tantalum chromium aluminum carbide TaCr2AlC2 (space group P63/mmc, hexagonal) | HSE | computed VBM–CBM gap 0.00 eV
lanthanum yttrium scandium oxide La2YScO6 (space group P-6m2, hexagonal) | GGA-PBEsol | computed VBM–CBM gap 1.59 eV
MgGeH6 (space group R-3, rhombohedral) | MN12-SX | computed VBM–CBM gap 1.36 eV
indium gallium nitride InGaN2 (space group R-3m, rhombohedral) | HSE | computed VBM–CBM gap 1.76 eV [experimental value: In0.5Ga0.5N (alloy, wurtzite, P63mc): band gap = 1.75 eV (film, 295 K, optical absorption)]
Ga6Al2Se5S3 (space group P3m1, trigonal), at 3 GPa | vdW-DF | computed VBM–CBM gap 1.05 eV
C4H6N2Te3 (space group P21/c, monoclinic) | HSE12 | computed VBM–CBM gap 2.49 eV
bismuth telluride Bi8Te3 (space group R-3m, rhombohedral), -2% uniaxial strain along [0001] | SCAN+rVV10 | computed VBM–CBM gap 0.00 eV
GaVO4 (space group Cmcm) | PBEsol+DMFT | computed VBM–CBM gap 4.00 eV